Calculated properties

perovskite sodium zinc fluoride; r²SCAN; static dielectric constant 9.1
SmVO4 (samarium vanadate) (I4_1/amd); r²SCAN; static dielectric constant 10.7 [measured: static permittivity 11.7 (polycrystal, 96% dense, microwave dielectric measurement)]